orthorhombic Ti2CaBaO6 in Pmm2, #25, (100) plane strained biaxially by -1.2% | PBEsol | atomic volume 12 Å^3/atom
tetragonal GaPt2Cr in P4/mmm, #123 | PBEsol+DMFT | largest paramagnetic-state d-shell local moment at long times 4.002 μB | maximum equal-time d-shell moment 4.140 μB
cubic RuPu in Pm-3m, #221, uniaxial strain ε = +2.4% along [110] | PBEsol (remark: doubtful) | atomic volume 18 Å^3/atom [lab value: unstrained RuPu (Pm-3m): volume = 19.03 Å³/atom (diffraction)]
Cd3SnPbSe5 in R3m | HSE06 (remark: doubtful: it includes the strain energy of another functional's geometry) | formation enthalpy -0.6 eV/atom
monoclinic CuLi2NiO4 in P2/m, #10 | PBEsol+SOC | magnetic moment 0.3 μB/atom
orthorhombic ScMg3Te4 in Cmmm, #65 | HSE06 | calculated band gap 0.0 eV
monoclinic Au2Ca5 in C2/c, #15 | optPBE-vdW | DOS within ~0.4 eV of EF 0.851 states/eV per atom
tetragonal NiPt2Fe in P4/mmm, #123, (001) plane strained biaxially by +0.75% | rMS-RPBEl | magnetic moment 1.3 μB/atom